Calculated properties

[DFT-PBEsol] MgZnO2 (C2/m, monoclinic) (remark: without LO-TO splitting): ω_max(Γ) = 534 cm⁻¹
[DFT-r2SCAN] In3Sn (Cmmm, orthorhombic) (remark: without LO-TO splitting): ω_max(Γ) = 109 cm⁻¹
[DFT-PBEsol] Sr2H2ClBr (P4mm), +4.5% shear strain between [110] and [001] (remark: without LO-TO splitting): ω_max(Γ) = 944 cm⁻¹
[DFT-PBEsol] SrTiO3 (R3m), on the lattice of BaTiO3 (remark: without LO-TO splitting): ω_max(Γ) = 541 cm⁻¹ [experiment: unstrained SrTiO3 (cubic perovskite, Pm-3m): highest zone-centre phonon = 546 cm⁻¹ (earlier experimental reports)]
[DFT (LDA)] Li2Pb (Fd-3m, cubic) (remark: without LO-TO splitting): ω_max(Γ) = 491 cm⁻¹
[SevenNet-0 (machine-learned potential)] Pb2HfNbO6 (Pmm2, orthorhombic) (remark: without LO-TO splitting): ω_max(Γ) = 567 cm⁻¹
[PBE+D3(BJ)] PbO (P4/nmm), on the lattice of SnO (remark: without LO-TO splitting): ω_max(Γ) = 481 cm⁻¹
[PET-OMat-S (machine-learned potential)] WMoO6 (P4mm), -1.6% biaxial strain in the (001) plane (remark: without LO-TO splitting): ω_max(Γ) = 1019 cm⁻¹
[PET-OMat-S (machine-learned potential)] TaRuAlCo (Pmmm, orthorhombic) (remark: without LO-TO splitting): ω_max(Γ) = 352 cm⁻¹
[RPBE] HfGe (F-43m, cubic), on the lattice of PbGe (remark: without LO-TO splitting): ω_max(Γ) = 146 cm⁻¹
[PET-OMat-S (machine-learned potential)] EuGeN2 (P3m1, trigonal) (remark: without LO-TO splitting): ω_max(Γ) = 693 cm⁻¹
[PET-OMat-S (machine-learned potential)] NaCl-type SrS (remark: without LO-TO splitting): ω_max(Γ) = 172 cm⁻¹ [experiment: zone-centre TO phonon = 185 cm⁻¹]
[PET-OMat-S (machine-learned potential)] CdTe (Fm-3m, cubic), on the lattice of YbTe (remark: without LO-TO splitting): ω_max(Γ) = 82 cm⁻¹ [experiment: unstrained CdTe (F-43m): highest zone-centre phonon = 141 cm⁻¹ (Raman scattering)]
[DFT-PBEsol] CdZn3S3Se (P3m1), on the lattice of MgZn3S3Se (remark: without LO-TO splitting): ω_max(Γ) = 348 cm⁻¹
[PET-OMat-S (machine-learned potential)] InAl3AsSb3 (Cm) (remark: without LO-TO splitting): ω_max(Γ) = 332 cm⁻¹
[MACE-MPA-0 (machine-learned potential)] Cs5Sr2As3 (I4/mmm, tetragonal) (remark: without LO-TO splitting): ω_max(Γ) = 122 cm⁻¹
[WC] Mg3P2 (P-3m1, trigonal) (remark: without LO-TO splitting): ω_max(Γ) = 337 cm⁻¹
[PET-MAD-S 1.6 (machine-learned potential)] GeSn2N4 (I-42d, tetragonal) (remark: without LO-TO splitting): ω_max(Γ) = 787 cm⁻¹
[DFT-PBEsol] NaBiO3 (C2/m) (remark: without LO-TO splitting): ω_max(Γ) = 552 cm⁻¹
[SevenNet-l3i5 (machine-learned potential)] In5AlSb2As4 (Pmm2, orthorhombic) (remark: without LO-TO splitting): ω_max(Γ) = 330 cm⁻¹
[MACE-MPA-0 (machine-learned potential)] TiTaNb2Co8 (R3m, rhombohedral) (remark: without LO-TO splitting): ω_max(Γ) = 337 cm⁻¹
[DFT-PBE] InPb (Pm-3m, cubic) (remark: without LO-TO splitting): ω_max(Γ) = 73 cm⁻¹
[EAM (force field)] CuCo2Ni (R-3m, rhombohedral) (remark: without LO-TO splitting): ω_max(Γ) = 312 cm⁻¹
[SevenNet-0 (machine-learned potential)] Lu2ScAlO6 (P4/mmm, tetragonal) (remark: without LO-TO splitting): ω_max(Γ) = 843 cm⁻¹
[r2SCAN+rVV10] BN (P-6m2), +2% biaxial strain in the (0001) plane, other dimensions held (remark: without LO-TO splitting): ω_max(Γ) = 1259 cm⁻¹ [experiment: unstrained BN (hexagonal, AA' stacking, P63/mmc): highest zone-centre phonon = 1366 cm⁻¹ (Raman spectroscopy)]
[rigid-ion Morse (force field)] Mg2TiGeO6 (R3, rhombohedral) (remark: without LO-TO splitting): ω_max(Γ) = 831 cm⁻¹
[DFT-r2SCAN] 3R-CaSi2 (R-3m, rhombohedral) (remark: without LO-TO splitting): ω_max(Γ) = 425 cm⁻¹ [experiment: CaSi2 (layered Zintl phase, R-3m): highest zone-centre phonon = 415 cm⁻¹ (powder, Raman spectroscopy)]
[CHGNet 0.3.0 (machine-learned potential)] B2 RuAl (Pm-3m, cubic), +2% biaxial strain in the (111) plane (remark: without LO-TO splitting): ω_max(Γ) = 196 cm⁻¹
[MACE-MPA-0 (machine-learned potential)] HfNb3O8 (Immm) (remark: without LO-TO splitting): ω_max(Γ) = 567 cm⁻¹
[DFT-PBE] cassiterite (SnO2), +3% biaxial strain in the (001) plane, other dimensions held (remark: without LO-TO splitting): ω_max(Γ) = 638 cm⁻¹ [experiment: unstrained SnO2 (P42/mnm): highest zone-centre phonon = 781 cm⁻¹ (Raman)]
[PET-OMat-S (machine-learned potential)] In2GaAl2N5 (R3m, rhombohedral) (remark: without LO-TO splitting): ω_max(Γ) = 789 cm⁻¹
[PET-MAD-S 1.6+D3(BJ) (machine-learned potential)] ScInN2 (R-3m, rhombohedral), at 6 GPa (remark: without LO-TO splitting): ω_max(Γ) = 640 cm⁻¹